Computed values

When wurtzite cadmium selenide(11-20) surface in P6_3mc, no. 186 (10.8 Å film) is calculated with HSE06@PBE, the calculated direct gap Eg,dir is 2.192 eV. As measured, bulk CdSe (wurtzite, P63mc) has a band gap of 1.73 eV.

We ran r2SCAN+rVV10 on a 2D slab of tetragonal Li4OI2 in I4/mmm, no. 139 (2 layers) and found that its calculated direct gap Eg,dir is 5.313 eV.

We ran HSE06@PBE on the (11-20) surface of K2Be2AsP in P-6m2 (3.8 Å film) and found that its calculated direct gap Eg,dir is 2.216 eV.

When B-type scandium oxide(100) surface in C2/m, no. 12 (4.3 Å film) is calculated with DFT (PBE), the calculated direct gap Eg,dir is 3.851 eV. In experiments on bulk Sc2O3 (Ia-3), the band gap is 6.0 eV (approximate).

We ran HSE06 hybrid DFT on lonsdaleite silicon and found that its calculated direct gap Eg,dir is 1.735 eV. Measurements on Si (diamond, Fd-3m) find a smallest direct gap of 3.3 eV (300 K).

We ran DFT (PBEsol) on chalcopyrite copper gallium diselenide(110) surface (4.0 Å film) and found that its calculated direct gap Eg,dir is 1.891 eV. Experimentally, bulk CuGaSe2 (chalcopyrite, I-42d) has a band gap of 1.68 eV.

When wurtzite aluminum phosphide(11-20) surface in P6_3mc, no. 186 (9.7 Å film) is calculated with HSE06 hybrid DFT, the calculated direct gap Eg,dir is 2.659 eV. When bulk AlP (F-43m) is measured, the smallest direct gap is 3.62 eV (experimental value from Madelung's handbook).

We ran HSE06@PBE on a (11-20)-oriented film of ordered Cd0.5Zn0.5Te (about 9 Å thick ({110} on the underlying cubic axes)) and found that its calculated direct gap Eg,dir is 2.358 eV.

We ran optB86b-vdW on trigonal MoSTe in P-3m1, no. 164 (remark: doubtful: the gap is so narrow that the bands may be crossed or inverted) and found that its calculated direct gap Eg,dir is 1.341 eV.

When the (100) face of orthorhombic TiWO5 (titanium tungsten oxide) in Pmn2_1, no. 31 (9.5 Å film) is calculated with HSE03, the calculated direct gap Eg,dir is 2.671 eV.

We ran DFT (PBEsol) on orthorhombic La2OS2(010) surface in Pnma, no. 62 (8.1 Å film) and found that its calculated direct gap Eg,dir is 2.235 eV.

When rhombohedral Hf3S5Se in R3, no. 146 is calculated with r2SCAN+D3(BJ), the calculated direct gap Eg,dir is 1.788 eV. Experimentally, Hf3S5Se (alloy, P-3m1) has a band gap of 1.73 eV (300 K, optical absorption edge).

When tetragonal ordered Ga0.8Al0.2P(100) surface in I-4m2, no. 119 (7.7 Å film) is calculated with DFT (PBEsol), the calculated direct gap Eg,dir is 1.694 eV.

When the (001) surface of RbBiO2 in C2/c (10.1 Å film) is calculated with HSE06 hybrid DFT, the calculated direct gap Eg,dir is 3.208 eV.

When the (010) face of demicheleite-(I) (bismuth sulfoiodide) in Pnma, no. 62 (8.3 Å film) is calculated with LAK, the calculated direct gap Eg,dir is 2.546 eV. Measurements on bulk BiSI (Pnma) find a smallest direct gap of 1.63 eV (room-temperature photoluminescence peak).

When the (010) face of monoclinic TaVO5 (tantalum vanadium oxide) in P2_1/m, no. 11 (7.5 Å film) is calculated with r2SCAN+rVV10, the calculated direct gap Eg,dir is 2.090 eV.

We ran HSE06@PBE on a 2D slab of rhombohedral ordered In0.5Ga0.5S in R3m, no. 160 (4 layers) and found that its calculated direct gap Eg,dir is 1.691 eV.

We ran HSE06@PBE on rhombohedral Cs2HF(11-20) surface in R-3m, no. 166 (4.4 Å film) and found that its calculated direct gap Eg,dir is 3.200 eV.

When fluorite cadmium fluoride(110) surface in Fm-3m, no. 225 (9.4 Å film) is calculated with HSE06@PBE, the calculated direct gap Eg,dir is 5.306 eV. Measurements on bulk CdF2 (Fm-3m) find a smallest direct gap of 8.4 eV.

When a sheet of BiSbSeTe2 in C2/m (2 layers) is calculated with PBE+D3, the calculated direct gap Eg,dir is 0.527 eV.

When a (0001)-oriented film of antimony (about 11 Å thick, with Bi for the outermost Sb) is calculated with DFT (PBE) (remark: doubtful: the gap is so narrow that the bands may be crossed or inverted), the calculated direct gap Eg,dir is 0.077 eV.

When the (001) surface of rock-salt RbCl in Fm-3m (9.8 Å film) is calculated with HSE06@PBE, the calculated direct gap Eg,dir is 6.050 eV. Experiment gives bulk RbCl (Fm-3m) a band gap of 8.5 eV.

When the (110) surface of HfSnS4 in Imma (7.8 Å film) is calculated with DFT (PBE), the calculated direct gap Eg,dir is 0.874 eV.

When trigonal Al2GaB3N3P3(10-10) surface in P31m, no. 157 (9.6 Å film) is calculated with PBE+D3(BJ), the calculated direct gap Eg,dir is 1.653 eV.

We ran HSE06@PBE on the (110) face of tetragonal BeZnO2 (beryllium zinc oxide) in I-42d, no. 122 (7.6 Å film) and found that its calculated direct gap Eg,dir is 4.552 eV.

We ran HSE06@PBE on a sheet of PbI2 in Cmce (3 layers) and found that its calculated direct gap Eg,dir is 3.038 eV. In experiments on PbI2 (R-3m), the band gap is 2.98 eV (film, 1 layer, scanning tunnelling spectroscopy).

We ran HSE06@PBE on zincblende cadmium sulfide(110) surface (10.3 Å film) and found that its calculated direct gap Eg,dir is 2.423 eV. In the lab, bulk CdS (sphalerite, F-43m) shows a band gap of 2.42 eV (298 K).

When chalcopyrite silver gallium selenide(110) surface in I-42d, no. 122 (8.6 Å film) is calculated with HSE06@PBE, the calculated direct gap Eg,dir is 2.232 eV. Experimentally, bulk AgGaSe2 (I-42d) has a band gap of 1.83 eV.

We ran HSE06@PBE on a sheet of BiSbTe3 in P2/m (1 layer) and found that its calculated direct gap Eg,dir is 1.394 eV.

When a 2D slab of orthorhombic boron nitride in Fmm2, no. 42 (1 layer) is calculated with rev-vdW-DF2, the calculated direct gap Eg,dir is 4.690 eV. Experimentally, BN (hexagonal (layered), P63/mmc) has a smallest direct gap of 6.42 eV (film, 300 K, photocurrent excitation spectroscopy).

We ran DFT (PBEsol) on orthorhombic PbGeSSe(100) surface in Pmn2_1, no. 31 (6.1 Å film) and found that its calculated direct gap Eg,dir is 0.865 eV.

We ran r2SCAN meta-GGA on PbCl2-type barium chloride and found that its calculated direct gap Eg,dir is 5.573 eV.